First-principles data

With SCAN+rVV10, we obtain for hexagonal ordered BaCuP₀.₅As₀.₅ (P6̄m2) (biaxially strained by -3% in the (101̄0) plane) a theoretical E_g of 0.00 eV.

With r2SCAN+D3(BJ), we obtain for trigonal CaPbTeO₆ (P312) a theoretical E_g of 2.32 eV.

With r²SCAN, we obtain for hexagonal ordered Zr₀.₇₅Hf₀.₂₅Sb₀.₅As₀.₅ (P6̄m2) a theoretical E_g of 0.00 eV.

Calculations on RhSbS (Pmn21) with HSE yield a theoretical E_g of 0.58 eV.

Calculations on monoclinic ordered Cs₂Cd₀.₅Zn₀.₅Ge (C2/m) with GLLB-SC yield a theoretical E_g of 1.25 eV.

Calculations on orthorhombic ordered Ga₀.₇₅Al₀.₂₅P₀.₂₅As₀.₇₅ (Pmm2) with HSE12s+SOC yield a theoretical E_g of 1.83 eV.

Calculations on rhombohedral ordered Sn₀.₂₅Ge₀.₇₅S₀.₅Te₀.₅ (R3̄m) with HSE yield a theoretical E_g of 0.37 eV.

With GGA-PBEsol, we obtain for orthorhombic C₃Si (Pmma) (biaxially strained by +3% in the (001) plane) a theoretical E_g of 0.44 eV.

Calculations on trigonal CsHgAlF₆ (P312) with OFR2 yield a theoretical E_g of 3.31 eV.

Calculations on orthorhombic BaCaHgP₂ (Cmc2₁) with vdW-DF-cx yield a theoretical E_g of 0.51 eV.

With MS2, we obtain for trigonal ordered Hg₀.₇₅Zn₀.₂₅S₀.₅Te₀.₅ (P3m1) (biaxially strained by +1.2% in the (0001) plane) a theoretical E_g of 0.00 eV.

With GGA-PBEsol, we obtain for monoclinic Sr₂TeSeV₄O₁₆ (C2/m) (P = 1.5 GPa) a theoretical E_g of 1.53 eV.

With SCAN, we obtain for trigonal PbCd₅S₆ (P3m1) a theoretical E_g of 1.57 eV.

Calculations on monoclinic Ta₂V₄FeIr (Pm) with HSE yield a theoretical E_g of 0.00 eV.

With vdW-DF2, we obtain for scheelite-type BaMoO₄ (-3% uniaxial strain parallel to [100]) a theoretical E_g of 4.05 eV. Experiment gives BaMoO4 (I41/a) an optical gap of 4.43 eV (at an unstated temperature, by optical absorption, on a single crystal).

With HSE, we obtain for tetragonal CaMgNiGa₂ (P4/mmm) (P = 3 GPa) a theoretical E_g of 0.00 eV.

With r2SCAN+D4, we obtain for demicheleite-(Cl) (BiSCl) a theoretical E_g of 2.18 eV. Measurements on BiSCl (Pnma) find a band gap of 1.9 eV (powder).

With HSE, we obtain for Na3Ag3Bi2 (R-3m) a theoretical E_g of 0.63 eV.

With LDA, we obtain for cubic PtIr₃Al₄ (Im3̄m) a theoretical E_g of 0.00 eV.

With GGA-PBEsol, we obtain for kesterite Cu₂ZnGeS₄ (-2% uniaxial strain parallel to [110]) a theoretical E_g of 0.64 eV. Experimentally, unstrained Cu2ZnGeS4 (I-4) has a band gap of 2.25 eV (single crystal, spectroscopic ellipsometry at room temperature).

Calculations on cubic PuGa₃ (Pm3̄m) with HSE03 yield a theoretical E_g of 0.00 eV. In the lab, PuGa3 (P63/mmc) shows a band gap of 0 eV (a metal, no gap).

Calculations on rhombohedral Sc₄PtCu₂Ga (R3̄m) with LDA yield a theoretical E_g of 0.00 eV.

With HSE, we obtain for trigonal NaCaSbCl₆ (P312) a theoretical E_g of 4.24 eV.

Calculations on Ge3Si3N8 (R3) (+3% uniaxial strain along [0001], other dimensions held) with LC-ωPBE yield a theoretical E_g of 10.10 eV.